We ran DFT-LDA on HfSnCl$_6$ [#149] (under 3 GPa pressure) and found that its atomic volume is 24.0 Å^3/atom.
When ReMoS$_3$Se [#156] is calculated with rev-vdW-DF2, the atomic volume is 18.5 Å^3/atom.
We ran MACE-MPA-0+D3(BJ) (machine-learned potential) on HfZrGe2O8 [Cmm2] and found that its atomic volume is 11.1 Å^3/atom.
When NiCu3 [I4/mmm] is calculated with DFT (PBE), the atomic volume is 11.7 Å^3/atom.
When EuCo$_6$Ge$_6$ [#63] is calculated with PBE+U, the atomic volume is 13.8 Å^3/atom.
Measurements on Ba2LaNbO6 (C2/m) find a volume of 16.10 Å³/atom (diffraction). When Ba$_2$LaNbO$_6$ [#12] is calculated with PET-OMAD-S+D3(BJ) (machine-learned potential), the atomic volume is 15.7 Å^3/atom.
When Zr$_4$Al$_3$C$_6$ [#194] (under 10 GPa pressure) is calculated with DFT (PBEsol), the atomic volume is 11.6 Å^3/atom.
When KNa4LiSb2 [R-3m] is calculated with SevenNet-0+D3(BJ) (machine-learned potential), the atomic volume is 28.6 Å^3/atom.
We ran DFT-LDA on Li$_3$Bi [#194] and found that its atomic volume is 19.7 Å^3/atom.
When ZrWC$_2$ [#187] is calculated with PET-OMat-S (machine-learned potential), the atomic volume is 11.5 Å^3/atom.
When PdPtTe$_2$ [#164] (under uniaxial strain of -1.2% in the [1$\bar{1}$00] direction) is calculated with DFT (PBE), the atomic volume is 22.5 Å^3/atom.
We ran CHGNet 0.3.0 (machine-learned potential) on Ba$_3$ZrTi$_2$O$_9$ [#99] and found that its atomic volume is 14.0 Å^3/atom.